LDA run on TiSiO₄ [P6̄m2], +3% strain applied along the [11̄00] axis finished: calculated band gap = 3.90 eV
PBEsol run on Al₃WN₂ [Imm2] (remark: without LO-TO splitting) finished: highest zone-center phonon frequency = 669 cm⁻¹
LDA run on rock-salt GaN [Fm3̄m], +0.8% strain applied along the [111] axis finished: volume = 9.2 Å³ per atom [lab value: unstrained GaN (P63mc): volume = 11.52 Å³/atom (diffraction)]
LDA run on InBNAs [P3m1] finished: formation energy = 0.29 eV per atom